DFT results

Pd2Pt (Pnma) by optB86b-vdW => calculated E_gap 0.00 eV
Sr₄BaO₅ (C2/m, no. 12) by HSE06 => calculated E_gap 4.40 eV
half-Heusler LuNiSb (F-43m) by HSE06 => calculated E_gap 0.34 eV
PbKSb (Pnma, no. 62) by r2SCAN => calculated E_gap 0.42 eV
PtSi2 (Pnnm) by HSE06 => calculated E_gap 0.00 eV
Ga₂ZnIr₂OsGe₂ (P4̄n2, no. 118) by HSE06 => calculated E_gap 0.28 eV
Al₂BeSe₄ (Fd3̄m, no. 227) by HSE06 => calculated E_gap 2.19 eV
GaMnO₃ (Pmma, no. 51) by HSE06 => calculated E_gap 3.82 eV
Zn₃Ni₄Sc₄Li₃Sb₇ (Imm2, no. 44) by HSE06 => calculated E_gap 0.21 eV
Al₄SiO₈ (C2/m, no. 12) by HSE06 => calculated E_gap 6.63 eV; vs experiment: Al4SiO8 (mullite, Pbam): band gap = 7.7 eV (single crystal, electron energy loss)
Bi₂MgO (Pmna, no. 53) by r2SCAN => calculated E_gap 0.00 eV
Ba6Pt2Si (P-3m1) by r²SCAN+rVV10 => calculated E_gap 0.00 eV
AlSbTe (Pnma, no. 62) by HSE06 => calculated E_gap 1.56 eV
Cd₂BaP₂ (P3̄m1, no. 164) by HSE06 => calculated E_gap 1.49 eV; vs experiment: band gap = 1.46 eV (powder, photoluminescence)
IrNaCs₂F₆ (Fm3̄m, no. 225) by HSE06 => calculated E_gap 4.46 eV
Ge₂SeS (R3m, no. 160) by HSE06 => calculated E_gap 0.71 eV; vs experiment: Ge2SeS (alloy, Pnma): band gap = 1.28 eV (optical absorption)
Ta₂Al₂BeO₉ (R3̄c, no. 167) by r2SCAN => calculated E_gap 4.13 eV
As₂Se₅ (Cc, no. 9) by HSE06 => calculated E_gap 1.50 eV
SbAsTe₃ (C2/m, no. 12), start: HSE06 by G0W0 from HSE06 with spin-orbit coupling => calculated E_gap 0.46 eV
La3Ni (Pnma) by PBEsol => calculated E_gap 0.00 eV
Nb₃NiBiPb₃O₁₃ (Cc, no. 9) by HSE06 => calculated E_gap 2.03 eV
SiAs2O7 (P63/m) by G0W0 with spin-orbit coupling => calculated E_gap 6.98 eV
ThNd (R3̄m, no. 166) by r²SCAN+rVV10 (remark: 4f levels left out) => calculated E_gap 0.00 eV
Re₃Mo₅Lu₄ (R3̄m, no. 166) by r2SCAN => calculated E_gap 0.00 eV